Computed values

- AgMgGaTe3 (Cm, no. 8): DFT-r2SCAN calculated density 5.08 g cm⁻³, decomposition energy (negative if stable) 29 meV per atom, atomization energy per atom 2.92 eV/atom
- RbAgS3 (C2/c, no. 15): DFT-r2SCAN shear modulus of elasticity 6 GPa, Young's modulus E 16 GPa
- Hf3CSb(010) surface (Cmcm, no. 63): DFT-r2SCAN surface energy per unit area 1.40 J m⁻²
- Ta3Pd2 (I4/mmm, no. 139): DFT-r2SCAN net magnetic moment μ 0.00 Bohr magnetons per atom
- Na2MgSn(0001) surface (P63/mmc, no. 194): RPBE nitrogen adsorption energy calculated with the RPBE functional 1.62 eV
- Y5Ir19P12 (P-62m, no. 189): DFT-r2SCAN E_form -0.89 eV/atom
- Bi2AsS2 (C2/m), (20-1) surface: HSE06, as a correction to r2SCAN+rVV10 ionization potential from the HSE06 hybrid functional 4.27 eV, HSE06 electron affinity of the most stable surface 3.64 eV
- NiNb2O6(111) surface (P42/mnm, no. 136): r2SCAN+U+rVV10 surface energy per unit area 1.41 J m⁻²
- Ti15TcS32 (Cm, no. 8): r2SCANh (remark: the magnetic order is undecided) net magnetic moment μ 0.06 Bohr magnetons per atom
- Mn2CoSn (Imm2, no. 44): DFT-r2SCAN volume per atom 15.1 Å³/atom
- CuZr7O16 (P1, no. 1): PBE0 (remark: the magnetic order is undecided) maximum local moment m_max 1.09 Bohr magnetons, magnetic polarization J 0.00 T, energy gain of the FM state over the most stable alternative spin configuration 0.0 meV per magnetic atom
- HgBe2Se3 (Fdd2, no. 43), non-spin-polarized: DFT-r2SCAN E_form -0.66 eV/atom
- Sc4RhCu3 (Im-3m, no. 229): DFT-r2SCAN shear modulus of elasticity 44 GPa, Young's modulus E 117 GPa
- AgCuHgGeS4 (I-4), carriers: holes: HSE06 with spin-orbit coupling where it matters, averaged at 300 K, over all directions HSE06 mean hole effective mass m_h* 0.94 mₑ
- PtAl35N36 (P3m1, no. 156): DFT-r2SCAN maximum local moment m_max 1.03 Bohr magnetons, magnetic polarization J 0.00 T, energy gain of the FM state over the most stable alternative spin configuration -10 meV per magnetic atom
- MgCd2Se3 (Imm2): DFT-r2SCAN r2SCAN-calculated ε_inf 5.53
- Mo3Co3N (Fd-3m, no. 227): DFT-r2SCAN compression modulus 257 GPa; vs experimental value: bulk modulus = 350 GPa (powder, X-ray diffraction in a diamond anvil cell)
- IrO2(110) surface (P42/mnm, no. 136): RPA, on RPBE's structures H adsorption energy (RPA) -1.32 eV
- Ag2HgGeSe3S(010) surface (Cm, no. 8), sites: 1: the study of adsorption in the RPA (on RPBE's orbitals and r2SCAN+rVV10's structures) adsorption energy of CO in the random phase approximation -0.12 eV
- tetragonal PtS(102) surface: DFT-r2SCAN (remark: may be polar) surface energy per unit area 1.19 J m⁻²
- Ni5Si (P4/mmm, no. 123): DFT-r2SCAN volume per atom 10.5 Å³/atom
- Ta4Cu3 (P6/mmm, no. 191): DFT-r2SCAN E_form 0.02 eV/atom
- Ba7PdAl16O32 (P1, no. 1): r2SCAN0 volume per atom 14.6 Å³/atom
- BaSr7Mn4Ge8O4S24 (Cm, no. 8): DFT-HSE06 calculated E_g^SOC 3.42 eV
- Bi24V2O41 (P222, no. 16), Ru_Bi: the study of a defect (r2SCAN, against HSE06's band edges) defect formation energy for a midgap Fermi level, minimized over the allowed atomic chemical potentials 0.54 eV
- NdFeRu(101) surface (Imma, no. 74): r2SCAN+rVV10 surface energy per unit area 1.73 J m⁻²
- NbMnGe (P-62m, no. 189): r2SCAN, harmonic frequency of the lowest-lying optic mode at the Brillouin-zone centre (r²SCAN, imaginary taken as negative) 108 cm-1, frequency of the top phonon branch at Γ at the r2SCAN level, ignoring LO-TO splitting 300 cm-1, softest cell-doubling zone-boundary phonon in r2SCAN (imaginary frequencies given as negative) 75 cm-1, softest unstable phonon frequency calculated with the r2SCAN functional (negative, or 0 if there is none) 0 cm-1, highest phonon frequency calculated with r2SCAN 331 cm-1, mode-averaged phonon frequency ω_avg from the r2SCAN meta-GGA 194 cm-1
- Hf5Al3N(11-21) surface (P63/mcm, no. 193): DFT-r2SCAN surface energy per unit area 2.12 J m⁻²
- TiFe2Al5 (I4/mmm, no. 139): DFT-r2SCAN root mean square Fermi velocity 3.46 10⁵ m/s, plasma energy along the a direction 3.64 eV, plasma frequency for light polarized along b 3.64 eV, c-axis plasma frequency 2.28 eV
- BaS4O13 (C2/c): PBE0 calculated bandgap energy 7.92 eV
- Zn3WO6 (R3, no. 146): DFT-r2SCAN net magnetic moment μ 0.00 Bohr magnetons per atom
- Fe2GeSi (P4/mmm), interstitial P: DFT-r2SCAN (remark: for that concentration alone) P binding energy (one added atom) -4.53 eV